{"formula": "Si2CGe", "sg": "P-4m2, No. 115", "case": "[100] axis strained uniaxially by -0.5%", "xc": "PBEsol", "remark": "without LO-TO splitting", "highest zone-center phonon frequency [cm-1]": 633}
{"formula": "Hg2Zn4S3Se3", "sg": "P3m1, No. 156", "case": "uniaxial [0001] strain of +2%, laterally clamped", "xc": "HSE06", "mean distance to the nearest neighbour [Å]": 2.436, "shortest distance from Zn to its first shell of neighbours [Å]": 2.359, "longest distance from Zn to its first shell of neighbours [Å]": 2.493}
{"formula": "Al3Ga2N4P", "sg": "Imm2", "xc": "GW (G0W0@r²SCAN)", "calculated band gap [eV]": 1.23}
{"formula": "Sc6PdAuIn4", "sg": "I4/mmm, No. 139", "xc": "SG4", "formation energy [eV/atom]": -0.61}
{"formula": "Pd4AgAu3", "sg": "R-3m, No. 166", "xc": "HISS", "calculated band gap [eV]": 0.00}
{"formula": "Zr2NbSi2", "sg": "P4/mbm, No. 127", "xc": "PBEsol", "density of states within about 0.2 eV of the Fermi level [states/eV per atom]": 0.414, "shear modulus (Hill average) [GPa]": 111.2, "Young's modulus (Hill average) [GPa]": 271.7, "elastic constant C11 [GPa]": 321.9, "elastic constant C12 [GPa]": 88.79, "elastic constant C13 [GPa]": 102.4}
{"formula": "SrPdSb", "sg": "P63/mmc, No. 194", "xc": "PBEsol", "density of states within about 0.2 eV of the Fermi level [states/eV per atom]": 0.830, "shear modulus (Hill average) [GPa]": 25.30, "Young's modulus (Hill average) [GPa]": 66.67, "elastic constant C11 [GPa]": 127.5, "elastic constant C12 [GPa]": 81.86, "elastic constant C13 [GPa]": 31.62}
{"formula": "chalcopyrite silver aluminum selenide", "case": "[100] axis strained uniaxially by -2%", "xc": "r2SCAN", "static dielectric constant": 8.4}
{"formula": "AuAlSiSe4", "sg": "I-4, No. 82", "xc": "HSE12", "elastic Debye temperature [K]": 237.1}
{"formula": "Mg3Y3ZnSi2", "sg": "P-62m", "xc": "HSEsol", "calculated band gap [eV]": 0.00}
{"formula": "Ca3As2P", "sg": "P-62m, No. 189", "xc": "PBEsol", "formation energy [eV/atom]": -1.11}
{"formula": "Sc3CuO6", "sg": "P-1, No. 2", "case": "using the Gd3CuO6 cell parameters", "xc": "M06-2X", "calculated band gap [eV]": 5.14}
{"formula": "Sc2GeTe", "sg": "R3m, No. 160", "xc": "PET-MAD-S 1.6 (machine-learned potential)", "formation energy [eV/atom]": -1.12}
{"formula": "Rb2TlTaSe4", "sg": "I-42m, No. 121", "xc": "r2SCAN", "volume [Å³/atom]": 34.6}
{"formula": "CH5NO2", "sg": "Pc", "case": "at 3 GPa", "xc": "r²SCAN+D3(BJ)", "lowest optical phonon at the zone centre (negative if imaginary) [cm⁻¹]": 53.46}
{"formula": "CrVO4-type indium phosphate", "xc": "PBEsol+D3", "remark": "doubtful: it relaxed to a cell whose proportions differ from the given one's by over 8%", "calculated band gap [eV]": 1.94, "lab value": "band gap = 4.5 eV (orthorhombic)"}
{"formula": "gallium phosphide", "sg": "Pa-3, No. 205", "case": "using the GaAs cell parameters", "xc": "HSE06", "calculated smallest direct gap [eV]": 0.586, "lab value": "unstrained GaP (F-43m): smallest direct gap = 2.78 eV (298 K, at zone centre)"}
{"formula": "GaAl2Sb3", "sg": "P3m1, No. 156", "xc": "SCAN+rVV10", "calculated smallest direct gap [eV]": 0.641}
{"formula": "YScSe2", "sg": "P4/mmm", "xc": "r2SCAN", "resistivity times mean free path, ρλ (in the basal plane) [10⁻¹⁶ Ω m²]": 10.06, "resistivity times mean free path, ρλ (along c) [10⁻¹⁶ Ω m²]": 10.10}
{"formula": "ruthenium monoboride", "sg": "P63/mmc, No. 194", "xc": "LDA", "remark": "doubtful: it includes the strain energy of another functional's geometry", "energy relative to the P-6m2 structure [meV/atom]": 83.10}
{"formula": "Ag10InSn", "sg": "C2/m, No. 12", "case": "-3% isotropic strain within the (001) plane", "xc": "LDA", "calculated band gap [eV]": 0.00}
{"formula": "zinc oxide", "sg": "F-43m, No. 216", "xc": "rigid-ion Morse (force field)", "volume [Å³/atom]": 11.7, "lab value": "ZnO (P63mc): volume = 11.90 Å³/atom (293 K, diffraction)"}
{"formula": "AgCdSn", "sg": "I4mm, No. 107", "xc": "HSE06", "calculated band gap [eV]": 0.00}
{"formula": "Mo3AlCN", "sg": "P-3m1, No. 164", "xc": "PBEsol", "remark": "doubtful: the cell is unstable against strain in DFT", "elastic constant C11 [GPa]": 230.1, "elastic constant C12 [GPa]": 243.0, "elastic constant C13 [GPa]": 221.0, "elastic constant C33 [GPa]": 352.4, "elastic constant C44 [GPa]": 102.5}
{"formula": "Sr3AlO", "sg": "Pm-3m", "xc": "r2SCAN", "calculated band gap [eV]": 0.00}
{"formula": "Ga4Al3PAs6", "sg": "R3m, No. 160", "xc": "PBEsol", "volume [Å³/atom]": 22.4}
{"formula": "CrMoNi8", "sg": "P4/m, No. 83", "xc": "HSE06", "lowest optical phonon at the zone centre (negative if imaginary) [cm⁻¹]": 145.0}
{"formula": "BaGeSi", "sg": "P-6m2, No. 187", "xc": "AM05", "formation energy [eV/atom]": -0.42}
{"formula": "CuAlS2", "sg": "P63/mmc", "case": "+2.4% uniaxial strain along [11-20], other dimensions held", "xc": "r²SCAN+D3(BJ)-ATM", "static dielectric constant": 9.3, "lab value": "unstrained CuAlS2 (I-42d): static permittivity = 7"}
{"formula": "In3BiPt", "sg": "Cm, No. 8", "xc": "LDA", "volume [Å³/atom]": 25.6}
{"formula": "Hf2CN4", "sg": "P-3m1", "xc": "HSE06", "mean electron effective mass [m_e]": 0.88}
{"formula": "stannite-type Cu2CdSnTe4", "xc": "MACE-MPA-0 (machine-learned potential)", "volume [Å³/atom]": 31.2}